ordered Hg0.5Zn0.5S (P3m1, trigonal) was studied in DFT-PBEsol, where its computed smallest direct gap equals 0.386 eV.
Mg2Cu (Fddd, orthorhombic) (-1% uniaxial strain parallel to [010]) was studied in EAM (force field) (remark: doubtful: it relaxed to a cell whose proportions differ from the given one's by over 8%), where its volume equals 19.5 Å³ per atom. As measured, unstrained Mg2Cu (Fddd) has a volume of 18.22 Å³/atom (diffraction).
Within rSCAN, ordered GeS0.25Se0.5Te0.25 (Pm, monoclinic) is found to have a computed smallest direct gap of 0.821 eV.
Mn2SeTe (P-6m2) (-1% biaxial strain in the (11-20) plane) was studied in PET-OMat-S (machine-learned potential), where its volume equals 20.9 Å³ per atom.